Simulation summary

* Nd2CuO4 (neodymium cuprate) [I4/mmm]: r2SCAN+rVV10 electronic density of states near the Fermi level (within about 0.2 eV) 0.432 states/eV per atom, degree of spin polarisation around EF 81.14 %, highest spin magnetic moment among all atomic sites 2.584 Bohr magnetons; vs lab value: ordered moment = 1.3 μB (for Nd, 0.4 K, neutron diffraction)
* ZrMoS5 [I4mm], at a pressure of 4 GPa: GFN1-xTB (tight binding) electronic density of states near the Fermi level (within about 0.2 eV) 0.498 states/eV per atom
* Co2Pd [Cmcm], non-spin-polarized: PBE electronic density of states near the Fermi level (within about 0.2 eV) 3.003 states/eV per atom, E − E(FM start) 363.7 meV per Co atom
* Cr2HfCN2 [I4/mmm]: PBE (remark: not the ground state) electronic density of states near the Fermi level (within about 0.2 eV) 0.575 states/eV per atom, degree of spin polarisation around EF 63.80 %, highest spin magnetic moment among all atomic sites 2.555 Bohr magnetons
* ZrTe2 [P-3m1], +2% biaxial strain in the (0001) plane: PBE+D3(BJ) electronic density of states near the Fermi level (within about 0.2 eV) 0.314 states/eV per atom, average Fermi velocity 4.848 10⁵ m/s, total energy per atom referenced to zero strain 5.272 meV atom⁻¹, direction-averaged in-plane stress σip (positive for tension) 1.573 GPa
* FeNiAgPb [P4mm]: PBEsol electronic density of states near the Fermi level (within about 0.2 eV) 1.033 states/eV per atom, average Fermi velocity 2.735 10⁵ m/s, degree of spin polarisation around EF -62.27 %, highest spin magnetic moment among all atomic sites 2.772 Bohr magnetons
* Au2Na [Fd-3m], uniaxial strain ∥ [110]: +1.5%, transverse dimensions constant: PBEsol electronic density of states near the Fermi level (within about 0.2 eV) 0.231 states/eV per atom, total energy per atom referenced to zero strain 1.900 meV atom⁻¹, tension-positive uniaxial stress 2.017 GPa
* Al3NPSb [Cm], +1.5% uniaxial strain along [100], other dimensions held: LDA electronic density of states near the Fermi level (within about 0.2 eV) 0.177 states/eV per atom, total energy per atom referenced to zero strain 2.406 meV atom⁻¹, tension-positive uniaxial stress 2.784 GPa